At the PBE level, substitutional Au on the Zn site in zinc-blende ZnO (1 out of 16) shows a unit cell dimension a of 4.656 angstrom, an avg. dopant–NN distance (4 neighbors) of 2.281 angstrom and an atomic volume change ΔΩ/Ω0 of 1.791 %.
At the PBEsol level, the (112̄0) surface of Ti₄CdAlC₂ (P6̄m2) (4.6 Å thin film) shows a WF of 3.71 eV.
According to PBEsol, TiWGe₂Si₂ (F222) has an incompressibility of 169 GPa.
According to PBE, ZrV2CN2 (P3m1) has a computed band gap of 0.00 eV.
According to LDA, SnBiSbTe₄ (R3m) (remark: without LO-TO splitting) has a highest optical phonon frequency at Γ of 160 cm-1.
At the PBEsol level, Ni₄FePt₃ (I4/mmm) shows a net magnetization of 0.84 μB per atom.
At the PBEsol level, InGaN2 (P3m1) shows a computed band gap of 0.42 eV. Experiment gives In0.5Ga0.5N (alloy, wurtzite, P63mc) a band gap of 1.75 eV (film, 295 K, optical absorption).
At the PBEsol level, the (101̄0) surface of Cd₅MgS₅Se (P31m) (6.2 Å thin film) shows a surface formation energy of 0.42 J/m^2.